| compound | symmetry | system | functional | remark | result | measured |
|---|---|---|---|---|---|---|
| TaNbIr2 | P4/mmm | (001) biaxial strain, ε = +1.6% | PBE | - | computed band gap 0.00 eV | - |
| AgCrSe2 | R3m | magnetic moments reversed on every other (0001) plane | PBEsol | - | volume 20.2 Å³ per atom | AgCrSe2 (R3m): volume = 20.66 Å³/atom (4 K, diffraction) |
| TaInPCl | - | two-dimensional crystal, in-plane strain: -1.5%, biaxial | LDA | - | energy relative to the unstrained cell 6.248 meV/atom; mean in-plane stress, positive in tension -2.748 N/m | - |
| Hf2SiN4 | Fd-3m | on the lattice of Ge2SiN4 | HSEsol | - | computed band gap 0.00 eV | - |
| KFe2S6 | Fd-3m | at p = 2 GPa | PBE | not the ground state | magnetic moment 0.40 μB per atom | - |
| KCuNbN2 | P-4m2 | (100) biaxial strain, ε = -0.8% | PET-MAD-S 1.6 (machine-learned potential) | - | volume 17.0 Å³ per atom | - |
| InGaNAs | P3m1 | uniaxial strain ε = +2.4% along [1-100] | revTPSS | - | computed band gap 0.00 eV | - |
| WHfSe2Te2 | P-6m2 | +2% uniaxial strain along [11-20], other dimensions held | PBEsol | - | density of states within about 0.2 eV of the Fermi level 0.303 states/eV per atom | - |
| hcp La | - | biaxially strained by +1.6% in the (0001) plane, cell otherwise fixed | TPSS | doubtful | mean Fermi velocity 3.321 10⁵ m/s | - |
| HfWO5 | Pmn21 | -3.6% uniaxial strain along [100] | PBE | - | volume 14.3 Å³ per atom | - |
| TaNbGa6 | P4/mmm | +3% biaxial strain in the (001) plane | PBEsol | - | density of states within about 0.2 eV of the Fermi level 0.199 states/eV per atom; energy relative to the unstrained cell 26.44 meV/atom; mean in-plane stress, positive in tension 8.571 GPa | - |
| SrCaPI | P4/mmm | - | PBEsol | - | formation energy -1.25 eV per atom | - |
| NaSbO2 | P4mm | biaxially strained by +2% in the (110) plane, cell otherwise fixed | AM05 | - | computed smallest direct gap 1.386 eV | - |
| t-ZrO2 | - | uniaxial strain ε = +3.6% along [110] | PBEsol | - | electron effective mass 0.72 electron masses | - |
| cuprite Cu2O | - | (110) biaxial strain, ε = +1.6% | rigid-ion Morse (force field) | - | lowest optical phonon at the zone centre (negative if imaginary) -29.79 cm⁻¹ | - |
| SnSiGe2 | P-4m2 | - | HSEsol | - | computed band gap 0.36 eV | - |